When a sheet of CdI2-type HfS2 (3 layers thick) is calculated with HSE06@PBE, the theoretical band gap is 2.13 eV. Experiment gives bulk HfS2 (P-3m1) a band gap of 2.0 eV (indirect).

We ran DFT-PBE on the (100) orthorhombic AuCuSn8 surface (C222) (13.3-Å-thick slab) and found that its work function is 4.18 eV.

When the (11-20) rhombohedral InAlZnO4 surface (R3m) (6.6-Å-thick slab) is calculated with DFT-r2SCAN, the ionization potential is 6.45 eV.

We ran SevenNet-0 (machine-learned potential) on the (110) cubic ScAgCdAl surface (F-43m) (9.4-Å-thick slab) and found that its surface energy is 0.92 J/m2.

We ran DFT-PBEsol on the point defect Hf_La in rhombohedral KLaO2 (R-3m) (substitution level 1/7) and found that its lattice constant a is 3.618 Å, its lattice constant c is 18.54 Å, its mean distance from the doped site to its 6 nearest neighbours is 2.134 Å and its change in volume per atom is -3.830 %.

We ran DFT-HSE06 on the (100) orthorhombic In2NAs surface (Pmn2_1) (5.8-Å-thick slab) and found that its theoretical band gap is 1.35 eV.

When the (001) monoclinic Al4GeO8 surface (C2/m) (22.8-Å-thick slab) is calculated with HSE06@PBE, the electron affinity is 4.24 eV.

When the (111) cubic HgAg3 surface (Pm-3m) (7.1-Å-thick slab) is calculated with LDA (VWN)+SOC, the density of states within about 0.2 eV of the Fermi level is 0.285 states/eV per atom.

When the point defect Pt_i^{0} in orthorhombic PtPdGeSi (Pmc2_1) (32-atom simulation cell, with respect to the elemental phases) is calculated with DFT-r2SCAN, the formation energy is 1.12 eV.

We ran DFT-PBEsol on the (111) surface of Ni (Fm-3m) (9.9 Å film) (remark: doubtful: it includes the strain energy of another functional's geometry) and found that its surface energy is 2.30 J/m2. Measurements on Ni (Fm-3m) find a mean surface energy of 2.28 J/m² (crystal-vapor).

When hexagonal Cu3Sn (P6_3/mmc) is calculated with DFT-PBE, the volume is 14.7 Å³/atom. In experiments on Cu3Sn (Cmcm), the volume is 14.29 Å³/atom (293 K, diffraction).

When the point defect Li_Ag in tetragonal AgCuIn4 (I422) (substitution level 1/4) is calculated with rSCAN, the density of states within about 0.4 eV of the Fermi level is 0.351 states/eV per atom.